B3PW91 predicts that B4PAsSb2 (Pmm2) (at 4 GPa) has a theoretical minimum direct energy gap of 1.385 eV. When Co2MnAl (Fm-3m) is measured, the saturation moment per atom is 0.99 μB (polycrystal, 5 K, SQUID magnetometry). r2SCAN gives Co<sub>2</sub>MnAl intermetallic (No. 123) a net magnetic moment μ of 1.0 μB/atom. HSE06 gives CdZn4Te4S (I-4) a ρ of 5.433 g cm⁻³, an avg. NN distance r<sub>NN</sub> of 2.541 Å, a cell length a of 9.600 Å, a cell length c of 6.079 Å and an average Cd-site bond length (4 nearest neighbors) of 2.805 Å. HSE06 predicts that YCoZnAl<sub>2</sub> intermetallic (No. 107) has a mean density of states in a window of roughly ±0.2 eV centred on E<sub>F</sub> of 0.609 states/eV per atom. LAK predicts that the calcium gold copper germanide CaAuCuGe<sub>2</sub> (No. 119) has a cell volume per atom of 20 Å^3/atom. r2SCAN predicts that the strontium calcium molybdenum oxide SrCaMo<sub>2</sub>O<sub>8</sub> (No. 82) has a ρ of 4.490 g cm⁻³, an avg. NN distance r<sub>NN</sub> of 1.898 Å, a cell length a of 5.323 Å, a cell length c of 11.68 Å, a mean nearest-neighbour (NN) distance of calcium for a coordination number of 8 of 2.497 Å and a mean nearest-neighbour (NN) distance of strontium for a coordination number of 8 of 2.559 Å. HSE06 predicts that LaAgSi (I41md) (+1.2% biaxial strain in the (001) plane) has a mean density of states in a window of roughly ±0.2 eV centred on E<sub>F</sub> of 0.547 states/eV per atom, an elastic strain energy of 3.076 meV per atom and an avg. in-plane stress (+ = tension) of 1.622 GPa. PET-OMat-S+D3(BJ) (machine-learned potential) gives TaRbSI4 (C2, monoclinic) a lowest ω<sub>opt</sub>(Γ) (< 0 if imaginary) of 41.03 1/cm. r2SCAN predicts that MgZrNi2 (Fm-3m) (+0.75% shear strain between [001] and [110]) has an avg. NN distance r<sub>NN</sub> of 2.678 Å, a shortest center-to-vertex distance in the Ni coordination polyhedron of 2.678 Å and a maximum first-shell bond length around nickel of 2.699 Å. HSE06+D3(BJ) predicts that ZrTeHBr (R3m) has a theoretical band gap E<sub>g</sub> of 1.9 eV. PBEsol predicts that Ag<sub>2</sub>I<sub>4</sub>S (No. 87) has an electron band mass of 0.46 m₀. r2SCAN predicts that IrSbS (Pca21) (remark: without LO-TO splitting) has an ω<sub>max</sub>(Γ) of 365 1/cm.